With rVV10, we obtain for SnGeSb4Te8 in R-3m a lattice constant a of 4.399 Å, a c of 83.45 Å, a crystallographic density D_x of 6.052 g/cm³ and an average nearest-neighbor distance of 3.088 Å. Calculations on potassium cerium titanium oxide (KCeTiO4) in P4/nmm with DFT (PBEsol) yield a mean atomic volume of 14 Å³/atom. With rev-vdW-DF2, we obtain for CsCl-type CdLa a density of electronic states g(E) within roughly 0.2 eV on either side of the Fermi level of 1.348 states/eV per atom and an avg. Fermi velocity v_F of 3.146 10⁵ m/s. With SevenNet-0 (machine-learned potential), we obtain for YAl4BN6 in P3m1 a mean atomic volume of 11 Å³/atom. Calculations on lanthanum copper aluminum oxide (La4CuAlO8) in C2/m (biaxially strained by +2.4% in the (010) plane) with DFT (PBEsol) yield a mean atomic volume of 14 Å³/atom. Calculations on ZrSeTe in P63mc with r2SCAN+D3(BJ) yield a mean atomic volume of 29 Å³/atom. Calculations on LaPt5 in P6/mmm (-0.8% uniaxial strain along [1-100]) with optB88-vdW yield a ΔE vs. the undeformed cell of 0.685 meV per atom and a uniaxial tensile stress (negative in compression) of -1.492 GPa. Calculations on PbV2P4O14 in P-1 with PBEsol+U yield a largest local magnetic moment (spin contribution) of 1.850 Bohr magnetons. With DFT (r2SCAN), we obtain for SnSiGe2 in Cm a mean atomic volume of 25 Å³/atom. Calculations on intermetallic CaAg in Cmcm with DFT (PBEsol) yield a mean atomic volume of 26 Å³/atom. Experiment gives it a volume of 27.22 Å³/atom (diffraction). Calculations on strontium hafnium zirconium oxide (Sr2HfZrO6) in P4/mcc (biaxially strained by +1.5% in the (001) plane) with DFT (PBE) yield a lattice constant a of 5.886 Å, a c of 8.311 Å, a crystallographic density D_x of 6.239 g/cm³, an average nearest-neighbor distance of 2.209 Å, a shortest Zr nearest-neighbour distance of 2.078 Å and a d_max from Zr to its first coordination shell of 2.132 Å. Calculations on an isolated sheet of PbSeO3 with WC yield an IP of 6.3 eV. With GFN1-xTB (tight binding), we obtain for niobium tungsten molybdenum sulfide (NbW2MoS8) in Pmm2 a density of electronic states g(E) within roughly 0.4 eV on either side of the Fermi level of 0.298 states/eV per atom, a shear modulus (VRH average) of 27.23 GPa, a polycrystalline Young's modulus (Hill) of 70.36 GPa and a Poisson's ratio (Hill) of 0.292. Calculations on TiSiC2 in P3m1 (biaxially strained by +1.2% in the (0001) plane) with RPBE (remark: doubtful) yield a conduction-band effective mass of 0.31 m_0. With PBE+U, we obtain for TiMn4Fe3O12 in Im-3 a largest local magnetic moment (spin contribution) of 3.710 Bohr magnetons. Calculations on lanthanum silicide (LaSi2) in P4132 with PET-OMAD-S (machine-learned potential) yield a mean atomic volume of 22 Å³/atom.